Compound  Symmetry  Case  Method  Remark  Result  observed
LiBeP  P4/nmm, no. 129  neutral P vacancy defect, 48-atom cell  PBE  -  calculated largest E_g near the Fermi energy 1.192 eV; calculated highest occupied to lowest unoccupied eigenvalue gap 0.000 eV  -
C₄Si  R3̄m, no. 166  neutral Si vacancy defect, 70-atom cell  PBEsol  -  calculated largest E_g near the Fermi energy 0.885 eV; calculated highest occupied to lowest unoccupied eigenvalue gap 0.100 eV  -
Rb2O6IBr  R3m  N substituting for O (next to 1 I), 16.7% N  HSEsol  doubtful  calculated largest E_g near the Fermi energy 2.053 eV  -
Li₅AgCl₆  C2/m, no. 12  -  PBE  -  calculated largest E_g near the Fermi energy 3.627 eV; calculated highest occupied to lowest unoccupied eigenvalue gap 3.627 eV  -
W₃MoSe₄Te₄  Cm, no. 8  -  HSE06  -  calculated largest E_g near the Fermi energy 1.136 eV; calculated highest occupied to lowest unoccupied eigenvalue gap 1.136 eV  -
SnSiO₄  Cmmm, no. 65  -  HSE06  -  calculated largest E_g near the Fermi energy 3.639 eV; calculated highest occupied to lowest unoccupied eigenvalue gap 3.639 eV  -
HfSn₃O₈  C2/m, no. 12  -  LDA  -  calculated largest E_g near the Fermi energy 2.115 eV; calculated highest occupied to lowest unoccupied eigenvalue gap 2.115 eV  -
GaB₂N₃  Imm2, no. 44  C on the N site (3-fold site), 1 in 15  LDA  -  calculated largest E_g near the Fermi energy 2.672 eV; calculated highest occupied to lowest unoccupied eigenvalue gap 0.000 eV  -
Hg₃Bi₂S₂Cl₈  C2/m, no. 12  Pb on the Bi site, 16.7% Pb  LDA  -  calculated largest E_g near the Fermi energy 2.603 eV; calculated highest occupied to lowest unoccupied eigenvalue gap 0.068 eV  undoped Hg3Bi2S2Cl8 (C2/m): band gap = 3.26 eV (optical measurement)
Mg₃ZnO₄  C2/m, no. 12  neutral Zn antisite on the Mg site (site 1 of 2), 32-atom cell  HSE06@PBE  -  calculated largest E_g near the Fermi energy 4.879 eV; calculated highest occupied to lowest unoccupied eigenvalue gap 4.879 eV  -
Cd₄Hg₂SSe₅  P3m1, no. 156  Te on the Se site (site 5 of 5), 1 in 15  HSEsol  -  calculated largest E_g near the Fermi energy 0.634 eV; calculated highest occupied to lowest unoccupied eigenvalue gap 0.634 eV  -
GaAlN₂  P3m1, no. 156  Zn on the Al site (site 2 of 3), 8.33% Zn  PBE0  -  calculated largest E_g near the Fermi energy 3.519 eV; calculated highest occupied to lowest unoccupied eigenvalue gap 0.000 eV; net μ_spin per cell 1 Bohr magnetons; largest atomic spin magnetic moment 0.236 Bohr magnetons  -